{"compound": "CePtGa3", "space_group": "I4mm", "method": "r²SCAN", "largest magnetic moment from the spin density integrated over an atomic sphere [μB]": 0.95}
{"compound": "CaMnP2", "space_group": "P4/nmm", "method": "r²SCAN", "largest magnetic moment from the spin density integrated over an atomic sphere [μB]": 3.49}
{"compound": "MnRu2As", "space_group": "Fm-3m", "method": "r²SCAN", "largest magnetic moment from the spin density integrated over an atomic sphere [μB]": 3.64}
{"compound": "Rb3LiNp2S6", "space_group": "C2/m", "method": "r2SCAN+rVV10", "largest magnetic moment from the spin density integrated over an atomic sphere [μB]": 2.94}
{"compound": "Fe2MnSi", "space_group": "Fm-3m", "method": "r²SCAN", "largest magnetic moment from the spin density integrated over an atomic sphere [μB]": 2.76}
{"compound": "KBa2IrO4", "space_group": "I4/mmm", "method": "r²SCAN", "largest magnetic moment from the spin density integrated over an atomic sphere [μB]": 0.85}
{"compound": "AcCdCr2O8", "space_group": "I-4m2", "method": "r2SCAN+U", "largest magnetic moment from the spin density integrated over an atomic sphere [μB]": 0.72}
{"compound": "VCuAu2", "space_group": "P4/mmm", "method": "r²SCAN", "largest magnetic moment from the spin density integrated over an atomic sphere [μB]": 2.01}
{"compound": "GdSiO", "space_group": "R-3m", "method": "r²SCAN", "largest magnetic moment from the spin density integrated over an atomic sphere [μB]": 6.84}
{"compound": "Ag5F7", "space_group": "P-1", "method": "r²SCAN", "largest magnetic moment from the spin density integrated over an atomic sphere [μB]": 0.45}
{"compound": "Sc3CrC4", "space_group": "Immm", "method": "r²SCAN", "largest magnetic moment from the spin density integrated over an atomic sphere [μB]": 2.26}
{"compound": "PuB6", "space_group": "Pm-3m", "method": "r²SCAN", "largest magnetic moment from the spin density integrated over an atomic sphere [μB]": 5.10}
{"compound": "Ca2CoIrN2", "space_group": "Pmmm", "method": "r²SCAN", "largest magnetic moment from the spin density integrated over an atomic sphere [μB]": 1.48}
{"compound": "CrPd5Bi", "space_group": "P4/mmm", "method": "r²SCAN", "largest magnetic moment from the spin density integrated over an atomic sphere [μB]": 3.46}
{"compound": "NaUI4Cl2", "space_group": "C2", "method": "r2SCAN+U", "largest magnetic moment from the spin density integrated over an atomic sphere [μB]": 1.35}
{"compound": "Pu2OBr3", "space_group": "C2/m", "method": "r2SCAN+rVV10", "largest magnetic moment from the spin density integrated over an atomic sphere [μB]": 4.62}
{"compound": "TaCo6Zn5", "space_group": "Cmmm", "method": "r²SCAN", "largest magnetic moment from the spin density integrated over an atomic sphere [μB]": 1.31, "energy change from the most favourable altermagnetic order to the most favourable competing order [meV per magnetic atom]": -36}
{"compound": "MnAlGe", "space_group": "Cm", "method": "r²SCAN", "largest magnetic moment from the spin density integrated over an atomic sphere [μB]": 2.90, "experimental value": "MnAlGe (P4/nmm): ordered moment 1.4 μB (powder, for Mn, neutron diffraction)"}
{"compound": "WMnIr2", "space_group": "I4/mmm", "method": "r²SCAN", "largest magnetic moment from the spin density integrated over an atomic sphere [μB]": 3.34}
{"compound": "K3Mo(PO4)2", "space_group": "P-3m1", "method": "r2SCAN+U", "largest magnetic moment from the spin density integrated over an atomic sphere [μB]": 1.77}
{"compound": "Cr2Ni6Ru", "space_group": "C2/m", "method": "r²SCAN", "largest magnetic moment from the spin density integrated over an atomic sphere [μB]": 2.52}
{"compound": "Mn2CrTe6", "space_group": "P-31m", "method": "r2SCAN+rVV10", "largest magnetic moment from the spin density integrated over an atomic sphere [μB]": 3.59}
{"compound": "La2MnAgC", "space_group": "P4/mmm", "method": "r²SCAN", "largest magnetic moment from the spin density integrated over an atomic sphere [μB]": 3.01}
{"compound": "ZnMn4N3", "space_group": "P63/mmc", "method": "r²SCAN", "largest magnetic moment from the spin density integrated over an atomic sphere [μB]": 3.22, "energy change from the most favourable altermagnetic order to the most favourable competing order [meV per magnetic atom]": -173}
{"compound": "V12CoAl3", "space_group": "Pmmm", "method": "r²SCAN", "largest magnetic moment from the spin density integrated over an atomic sphere [μB]": 0.33}
{"compound": "Cs2PbMnF6", "space_group": "Fm-3m", "method": "r2SCAN+U", "largest magnetic moment from the spin density integrated over an atomic sphere [μB]": 4.26}
{"compound": "CuFe2Cl8", "space_group": "C2/m", "method": "r2SCAN+U+rVV10", "largest magnetic moment from the spin density integrated over an atomic sphere [μB]": 3.84}
{"compound": "Ca2InIrO6", "space_group": "P21/c", "method": "r²SCAN", "largest magnetic moment from the spin density integrated over an atomic sphere [μB]": 0.82, "energy change from the most favourable altermagnetic order to the most favourable competing order [meV per magnetic atom]": -3.0}
{"compound": "MnRhIrGa", "space_group": "F-43m", "method": "r²SCAN", "largest magnetic moment from the spin density integrated over an atomic sphere [μB]": 3.82}
{"compound": "Ba4Ru3NbO12", "space_group": "R-3m", "method": "r²SCAN", "largest magnetic moment from the spin density integrated over an atomic sphere [μB]": 0.86}
{"compound": "Ba2NiF6", "space_group": "I4/mmm", "method": "r2SCAN+U", "largest magnetic moment from the spin density integrated over an atomic sphere [μB]": 1.72, "experimental value": "ordered moment 1.9 μB (tetragonal, for Ni, 4.2 K)"}
{"compound": "Zr2V6Sb9", "space_group": "P4/nmm", "method": "r²SCAN", "largest magnetic moment from the spin density integrated over an atomic sphere [μB]": 1.74, "average spin splitting in the highest 1 eV of occupied states [eV]": 0.026, "average spin splitting within 1 eV above the conduction band minimum [eV]": 0.021, "energy change from the most favourable altermagnetic order to the most favourable competing order [meV per magnetic atom]": -8.7}